According to DFT-HSE06, KGaSnSe4 (space group I222) has a calculated bandgap of 2.8 eV. As measured, KGaSnSe4 (β, monoclinic) has a band gap of 1.73 eV (composition K0.996Ga1.038Sn0.963Se4).
At the optB88-vdW level, yellow-phase CsSnI<sub>3</sub> shows a volume per atom of 44 Å^3/atom. When CsSnI3 (Pnma) is measured, the volume is 43.59 Å³/atom (300 K, diffraction).
According to MS2, hexagonal Mn5Si3 (space group P63/mcm) has a unit-cell parameter a of 6.795 Å and a cell length c of 4.692 Å. Experiment gives it a = 6.912, c = 4.81 Å (hexagonal).
According to rVV10, β-Ga2Se3 (space group Cc) has a calculated E<sub>g</sub>^dir of 0.71 eV. In the lab, it shows a band gap of 2.28 eV (optical absorption edge).
At the DFT-r2SCAN level, YAu2 (space group I4/mmm) shows a unit-cell parameter a of 3.727 Å and a cell length c of 9.014 Å. Experimentally, it has a = 3.691, c = 8.959 Å (MoSi2 type).
At the revPBE+D3 level, ZrTe<sub>3</sub>O<sub>8</sub> (space group Ia-3, #206) shows an ε<sub>inf</sub> of 5.06.
According to vdW-DF-cx, α-AgGaO<sub>2</sub> (space group R-3m, #166) has a G (polycrystalline average) of 46.2 GPa, a Young's modulus (isotropic average) of 126 GPa, an effective isotropic Poisson ratio of 0.363, an elastic stiffness coefficient c<sub>11</sub> of 243 GPa, an elastic stiffness coefficient c<sub>12</sub> of 87.8 GPa and an elastic stiffness coefficient c<sub>13</sub> of 80.0 GPa.
According to DFT-r2SCAN, sinoite (Si<sub>2</sub>ON<sub>2</sub>) has a unit-cell parameter a of 8.885 Å, a lattice parameter b of 5.501 Å and a cell length c of 4.856 Å. Experimentally, it has a = 8.871, b = 5.491, c = 4.85 Å (diffraction, on the paper's own axes).
According to revPBE, WAl<sub>4</sub> (space group Cm, #8) has a ΔH<sub>f</sub> of -0.1 eV atom⁻¹.
At the PBE+D3 level, paramelaconite (Cu<sub>4</sub>O<sub>3</sub>) (remark: in its own antiferromagnetic order) shows a magnetic moment per atom of 0.0 Bohr magnetons per atom.
At the PBE+D3 level, LiAl(PO4)(OH) (space group P-1) shows a ΔH<sub>f</sub> of -2.4 eV atom⁻¹.
At the DFT-PBEsol level, Fe7C3 (space group Pnma) shows a magnetic moment per atom of 1.1 Bohr magnetons per atom.